Relaxed structures from a DFT study of interstitial Cr in MoTe2 (P63/mmc)

They can include metastable forms and reference structures, such as a clean host or a free molecule. Learned potentials proposed many of the starting structures, and made any amorphous part.

A periodic cell (CrMo18Te36), relaxed in DD-RSH-CAM:
55
Lattice="10.6266 0 0 5.3133 9.2029 0 0 0 14.1809" pbc="T T T"
Te 10.639 4.183 1.637
Te 8.95 7.12 1.637
Te 12.297 7.103 1.635
Te 1.782 1.028 1.815
Te 5.317 1.031 1.752
Te 8.838 1.029 1.805
Te 3.542 4.097 1.76
Te 7.13 4.118 1.767
Te 5.311 7.137 1.802
Mo 3.575 2.063 3.529
Mo 7.057 2.071 3.527
Mo 10.613 2.363 3.532
Mo 5.324 5.077 3.53
Mo 12.336 5.129 3.53
Mo 8.957 5.165 3.53
Mo 7.357 8 3.53
Mo 13.874 8.003 3.525
Mo 10.615 8.134 3.528
Cr 15.922 9.185 3.532
Te 1.787 1.028 5.246
Te 5.319 1.03 5.303
Te 8.837 1.031 5.253
Te 3.542 4.097 5.299
Te 7.131 4.116 5.291
Te 5.315 7.137 5.256
Te 10.64 4.187 5.424
Te 8.953 7.121 5.421
Te 12.3 7.106 5.418
Te 3.54 2.044 8.841
Te 7.084 2.045 8.843
Te 10.625 2.042 8.845
Te 5.313 5.111 8.841
Te 7.083 8.18 8.845
Te 14.168 8.181 8.845
Te 8.851 5.112 8.852
Te 12.402 5.112 8.85
Te 10.626 8.186 8.852
Mo 1.775 1.027 10.62
Mo 5.315 1.034 10.621
Mo 8.857 1.028 10.621
Mo 3.55 4.089 10.62
Mo 7.083 4.091 10.62
Mo 10.631 4.091 10.619
Mo 5.317 7.159 10.619
Mo 8.857 7.164 10.621
Mo 12.403 7.163 10.621
Te 3.539 2.044 12.399
Te 7.083 2.046 12.399
Te 10.626 2.044 12.395
Te 5.312 5.112 12.397
Te 8.853 5.11 12.388
Te 12.402 5.109 12.388
Te 7.082 8.18 12.395
Te 10.627 8.185 12.39
Te 14.169 8.179 12.395

A periodic cell (CrMo18Te36, charge -1, net moment 3 μB), relaxed in DD-RSH-CAM with forces of up to 0.12 eV/Å left:
55
Lattice="10.6266 0 0 5.3133 9.2029 0 0 0 14.1809" pbc="T T T"
Te 10.635 4.201 1.63
Te 8.958 7.11 1.626
Te 12.307 7.105 1.621
Te 1.794 1.037 1.812
Te 5.317 1.017 1.758
Te 8.828 1.046 1.805
Te 3.534 4.1 1.76
Te 7.122 4.113 1.76
Te 5.32 7.118 1.804
Mo 3.584 2.07 3.529
Mo 7.042 2.084 3.528
Mo 10.618 2.411 3.531
Mo 5.324 5.053 3.53
Mo 12.332 5.146 3.53
Mo 8.941 5.161 3.53
Mo 7.4 7.985 3.528
Mo 13.844 7.987 3.53
Mo 10.624 8.109 3.529
Cr 15.928 9.191 3.537
Te 1.797 1.037 5.25
Te 5.318 1.016 5.298
Te 8.825 1.047 5.257
Te 3.534 4.099 5.301
Te 7.123 4.112 5.299
Te 5.321 7.116 5.258
Te 10.635 4.204 5.431
Te 8.957 7.111 5.431
Te 12.306 7.107 5.437
Te 3.539 2.043 8.837
Te 7.083 2.044 8.84
Te 10.625 2.043 8.843
Te 5.312 5.11 8.838
Te 8.85 5.111 8.848
Te 12.402 5.111 8.848
Te 7.083 8.18 8.842
Te 10.626 8.186 8.85
Te 14.17 8.182 8.842
Mo 1.776 1.027 10.619
Mo 5.314 1.034 10.619
Mo 8.857 1.028 10.62
Mo 3.55 4.087 10.619
Mo 7.083 4.091 10.619
Mo 10.63 4.092 10.618
Mo 5.317 7.159 10.617
Mo 8.857 7.163 10.62
Mo 12.405 7.164 10.619
Te 3.539 2.043 12.401
Te 7.082 2.045 12.4
Te 10.626 2.044 12.396
Te 5.312 5.112 12.398
Te 8.851 5.109 12.39
Te 12.402 5.11 12.388
Te 7.081 8.18 12.395
Te 10.627 8.185 12.39
Te 14.171 8.181 12.395

A periodic cell (CrMo18Te36, charge -2), relaxed in DD-RSH-CAM with forces of up to 0.17 eV/Å left:
55
Lattice="10.6266 0 0 5.3133 9.2029 0 0 0 14.1809" pbc="T T T"
Te 10.648 4.178 1.621
Te 8.924 7.139 1.588
Te 12.288 7.09 1.641
Te 1.796 1.034 1.812
Te 5.316 1.001 1.781
Te 8.818 1.04 1.811
Te 3.546 4.106 1.771
Te 7.177 4.139 1.776
Te 5.305 7.121 1.8
Mo 3.571 2.066 3.532
Mo 7.047 2.092 3.534
Mo 10.617 2.357 3.526
Mo 5.357 5.072 3.529
Mo 12.319 5.127 3.533
Mo 9.022 5.25 3.528
Mo 7.354 7.983 3.527
Mo 13.847 8.004 3.54
Mo 10.563 8.065 3.533
Cr 15.917 9.184 3.501
Te 1.785 1.027 5.236
Te 8.829 1.036 5.246
Te 5.295 7.128 5.247
Te 5.32 1 5.286
Te 3.548 4.105 5.293
Te 7.187 4.141 5.277
Te 10.647 4.174 5.44
Te 12.289 7.086 5.43
Te 8.924 7.144 5.47
Te 3.532 2.042 8.832
Te 7.084 2.047 8.835
Te 10.633 2.046 8.84
Te 5.312 5.112 8.842
Te 8.848 5.109 8.847
Te 12.399 5.104 8.839
Te 7.085 8.181 8.836
Te 14.162 8.182 8.845
Te 10.624 8.191 8.854
Mo 1.78 1.02 10.621
Mo 8.858 1.032 10.618
Mo 5.316 1.052 10.622
Mo 3.544 4.082 10.619
Mo 7.084 4.079 10.623
Mo 10.635 4.095 10.621
Mo 12.404 7.145 10.619
Mo 5.321 7.166 10.62
Mo 8.851 7.157 10.62
Te 3.537 2.046 12.411
Te 7.087 2.047 12.408
Te 10.631 2.048 12.396
Te 5.314 5.114 12.398
Te 8.851 5.111 12.396
Te 12.404 5.107 12.399
Te 7.088 8.182 12.407
Te 10.626 8.188 12.384
Te 14.165 8.183 12.392

A periodic cell (CrMo18Te36, charge -2, net moment 4 μB), relaxed in DD-RSH-CAM with forces of up to 0.29 eV/Å left:
55
Lattice="10.6266 0 0 5.3133 9.2029 0 0 0 14.1809" pbc="T T T"
Te 10.621 4.176 1.597
Te 8.931 7.108 1.601
Te 12.291 7.098 1.614
Te 7.169 4.138 1.7
Te 1.812 1.049 1.806
Te 5.35 1 1.805
Te 8.805 1.053 1.8
Te 3.529 4.134 1.805
Te 5.314 7.093 1.801
Mo 3.589 2.076 3.531
Mo 7.072 2.189 3.532
Mo 10.6 2.432 3.533
Mo 5.424 5.017 3.532
Mo 12.234 5.144 3.532
Mo 8.973 5.17 3.532
Mo 7.408 7.97 3.53
Mo 10.581 8.03 3.531
Mo 13.811 7.97 3.53
Cr 15.927 9.193 3.502
Te 1.804 1.046 5.245
Te 5.317 7.101 5.249
Te 5.35 1 5.257
Te 8.812 1.047 5.251
Te 3.529 4.133 5.261
Te 7.168 4.136 5.366
Te 12.292 7.101 5.447
Te 10.621 4.178 5.468
Te 8.93 7.111 5.461
Te 3.542 2.043 8.834
Te 7.083 2.043 8.835
Te 10.625 2.041 8.842
Te 5.312 5.109 8.834
Te 12.402 5.111 8.846
Te 7.081 8.183 8.838
Te 10.626 8.187 8.848
Te 14.169 8.182 8.844
Te 8.852 5.112 8.852
Mo 1.776 1.025 10.62
Mo 5.316 1.033 10.62
Mo 8.854 1.029 10.622
Mo 3.551 4.088 10.619
Mo 7.08 4.087 10.619
Mo 10.634 4.089 10.62
Mo 5.319 7.159 10.618
Mo 8.854 7.169 10.62
Mo 12.401 7.162 10.621
Te 3.542 2.045 12.405
Te 7.08 2.045 12.406
Te 10.626 2.041 12.4
Te 5.312 5.111 12.401
Te 8.851 5.111 12.388
Te 12.404 5.109 12.392
Te 7.08 8.183 12.401
Te 10.626 8.185 12.394
Te 14.17 8.18 12.397

A periodic cell (CrMo18Te36, net moment 4 μB), relaxed in DD-RSH-CAM:
55
Lattice="10.6266 0 0 5.3133 9.2029 0 0 0 14.1809" pbc="T T T"
Te 10.636 4.198 1.612
Te 8.957 7.119 1.605
Te 12.315 7.116 1.61
Te 5.311 0.999 1.727
Te 1.811 1.045 1.807
Te 8.817 1.041 1.8
Te 3.511 4.102 1.751
Te 7.128 4.112 1.79
Te 5.316 7.108 1.798
Mo 7.002 2.043 3.528
Mo 3.619 2.074 3.529
Mo 10.625 2.431 3.531
Mo 5.285 5.043 3.53
Mo 8.983 5.19 3.529
Mo 12.314 5.166 3.53
Mo 7.424 7.982 3.527
Mo 13.842 7.984 3.529
Mo 10.63 8.108 3.528
Cr 5.314 9.197 3.535
Te 1.814 1.045 5.253
Te 5.311 0.998 5.328
Te 8.814 1.042 5.26
Te 3.512 4.101 5.309
Te 7.129 4.11 5.268
Te 5.317 7.107 5.262
Te 10.636 4.199 5.448
Te 12.314 7.117 5.447
Te 8.956 7.12 5.451
Te 3.539 2.043 8.841
Te 7.083 2.044 8.842
Te 10.625 2.043 8.844
Te 5.311 5.109 8.84
Te 7.082 8.181 8.843
Te 14.171 8.182 8.844
Te 8.849 5.11 8.852
Te 12.402 5.112 8.851
Te 10.627 8.186 8.853
Mo 1.775 1.027 10.62
Mo 5.314 1.034 10.62
Mo 8.857 1.028 10.621
Mo 3.55 4.088 10.619
Mo 7.081 4.09 10.62
Mo 10.63 4.091 10.619
Mo 5.317 7.158 10.618
Mo 8.856 7.164 10.62
Mo 12.406 7.164 10.62
Te 3.539 2.044 12.399
Te 7.082 2.045 12.4
Te 10.626 2.043 12.396
Te 5.311 5.111 12.398
Te 8.85 5.109 12.387
Te 12.402 5.111 12.387
Te 7.081 8.18 12.395
Te 10.627 8.184 12.388
Te 14.172 8.181 12.395

A periodic cell (CrMo18Te36, net moment 2 μB), relaxed in DD-RSH-CAM:
55
Lattice="10.6266 0 0 5.3133 9.2029 0 0 0 14.1809" pbc="T T T"
Te 10.626 4.208 1.628
Te 8.954 7.1 1.624
Te 12.318 7.11 1.616
Te 7.106 4.105 1.736
Te 1.803 1.044 1.794
Te 5.319 1.005 1.767
Te 8.826 1.057 1.793
Te 3.529 4.106 1.764
Te 5.328 7.113 1.791
Mo 3.58 2.07 3.529
Mo 7.043 2.09 3.528
Mo 10.629 2.425 3.531
Mo 5.329 5.053 3.53
Mo 8.885 5.13 3.529
Mo 12.345 5.153 3.53
Mo 7.415 7.991 3.527
Mo 13.85 7.99 3.529
Mo 10.636 8.105 3.528
Cr 5.313 9.2 3.534
Te 1.805 1.045 5.266
Te 5.319 1.004 5.288
Te 8.824 1.057 5.266
Te 3.53 4.104 5.296
Te 7.107 4.104 5.322
Te 5.329 7.112 5.269
Te 10.626 4.208 5.431
Te 8.954 7.1 5.433
Te 12.318 7.11 5.442
Te 3.541 2.044 8.841
Te 7.083 2.043 8.842
Te 10.626 2.043 8.844
Te 5.312 5.111 8.841
Te 12.4 5.111 8.85
Te 7.083 8.181 8.843
Te 14.169 8.182 8.845
Te 8.85 5.11 8.851
Te 10.625 8.185 8.851
Mo 1.776 1.027 10.62
Mo 5.315 1.032 10.621
Mo 8.858 1.028 10.621
Mo 3.549 4.089 10.619
Mo 7.082 4.09 10.62
Mo 10.63 4.09 10.62
Mo 5.318 7.16 10.618
Mo 8.855 7.163 10.62
Mo 12.404 7.163 10.62
Te 3.54 2.044 12.399
Te 7.082 2.044 12.399
Te 10.626 2.043 12.396
Te 5.311 5.112 12.397
Te 8.85 5.109 12.388
Te 12.401 5.11 12.388
Te 7.082 8.181 12.395
Te 10.626 8.184 12.39
Te 14.17 8.18 12.394
